According to PBE0@PBE, TlBiS2 (R-3m, No. 166) has a computed band gap Eg of 1.41 eV. Experimentally, it has a band gap of 0.4 eV.
According to RPBE, a sheet of Sn2SSe has a computed band gap Eg of 1.41 eV.
At the PBE0@PBE level, Li2ZrWO6 (R3, No. 146) shows a computed band gap Eg of 5.80 eV.
At the hybrid DFT (HSE06) level, rhombohedral BaTiO3 (R3m) shows a computed band gap Eg of 4.01 eV. When BaTiO3 (tetragonal, P4mm) is measured, the band gap is 3.3 eV.
According to PBE0@PBE, Y2InGaO6 (P-6m2, No. 187) has a computed band gap Eg of 4.66 eV.
At the DFT (PBE) level, BaCa2Ti3O9 (Cmmm, No. 65) (+1.5% biaxial strain in (100), no Poisson relaxation) shows a computed band gap Eg of 1.74 eV.
According to r2SCAN+rVV10, MgRuAs2 (R3m) (on the lattice of MgRuP2) has a computed band gap Eg of 0.00 eV.
According to DFT (PBE), MnO2 (I4/m) (spins alternating (001) planes) has a computed band gap Eg of 0.90 eV. As measured, MnO2 (α, I4/m) has a band gap of 1.3 eV.
At the DFT-LDA level, In3Ga3NAs5 (Pm, No. 6) shows a computed band gap Eg of 0.00 eV.
At the DFT (r2SCAN) level, HfSnSi2O8 (I-4m2, No. 119) (-1.5% biaxial strain in (001), no Poisson relaxation) shows a computed band gap Eg of 3.93 eV.
At the DFT-LDA level, BaSrHfZrO6 (F-43m, No. 216) shows a computed band gap Eg of 3.36 eV.
According to DFT (PBE), CsLaAsCl (R3m) has a computed band gap Eg of 1.58 eV.
At the DFT (PBEsol) level, an atomically thin sheet of GeGaSbTe4 (+3.6% in-plane biaxial strain) shows a computed band gap Eg of 0.18 eV.
At the DFT-LDA level, GeSiO4 (Cmmm, No. 65) (in the HfSiO4 lattice) shows a computed band gap Eg of 1.24 eV.
At the DFT (PBE) level, CoSi2 (I4/mmm) (at 4 GPa) shows a computed band gap Eg of 0.00 eV.
According to HSE06@PBE, ZrO2 (Pca21, No. 29) has a computed band gap Eg of 5.89 eV. In experiments on ZrO2 (phase not stated), the band gap is 5.8 eV.
At the GW (G0W0 from LDA) level, MgPbSSe (P3m1, No. 156) shows a computed band gap Eg of 1.74 eV.
According to DFT-LDA, AuAg2Cu2In7 (P2, No. 3) ((001) in-plane biaxial strain of -3%) has a computed band gap Eg of 0.00 eV.
At the DFT (PBEsol) level, NbS2 (I41/a, No. 88) shows a computed band gap Eg of 0.00 eV. In experiments on NbS2 (phase not stated), the band gap is 0 eV (a metal, no gap).
According to hybrid DFT (HSE06), xenotime-type ScPO4 has a computed band gap Eg of 6.80 eV. Experiment gives ScPO4 (I41/amd) an optical gap of 7.5 eV (powder, exciton peak in VUV luminescence excitation spectrum).
According to SCAN, Ba2ZrTiO6 (Fm-3m, No. 225) ((001) in-plane biaxial strain of +4.5%) has a computed band gap Eg of 2.39 eV. Measurements on unstrained Ba2ZrTiO6 (alloy, Pm-3m) find a band gap of 3.3 eV (diffuse reflectance).
According to DFT (PBEsol), Mg5HgSTe2Se3 (Cm, No. 8) (+2.4% biaxial strain in (100), no Poisson relaxation) has a computed band gap Eg of 1.22 eV.
At the mBJ level, In2GaBAs4 (I-4, No. 82) ((100) in-plane biaxial strain of +2%) shows a computed band gap Eg of 0.99 eV.
According to PBEsol0, Al2AsSb (P3m1, No. 156) (in the Ga2AsSb lattice) has a computed band gap Eg of 1.83 eV.
According to DFT (r2SCAN), Cd4Ga2O7 (P63/mmc, No. 194) (in the Cu4Ga2O7 lattice) has a computed band gap Eg of 0.00 eV.
At the SCAN level, Hf2N (P42/mnm) (at 4 GPa) shows a computed band gap Eg of 0.00 eV.
At the HSEsol level, WMo3O12 (Pm, No. 6) shows a computed band gap Eg of 2.59 eV.
According to DFT (PBE), an atomically thin sheet of BiSbS3 has a computed band gap Eg of 0.82 eV.
At the PBE0 level, La2ScInO6 (P21/c, No. 14) (shear strain of +2.25% between the [010] and [001] directions) shows a computed band gap Eg of 5.75 eV.
At the r2SCAN+D3(BJ) level, Lu4C2TeSe (R3m, No. 160) shows a computed band gap Eg of 0.31 eV.
According to PBE+D3, zinc-blende GaP (F-43m) has a computed band gap Eg of 1.62 eV. In the lab, it shows a band gap of 2.24 eV (sphalerite, 298 K).
At the DFT (r2SCAN) level, Zr7Co6 (R-3m, No. 166) shows a computed band gap Eg of 0.00 eV.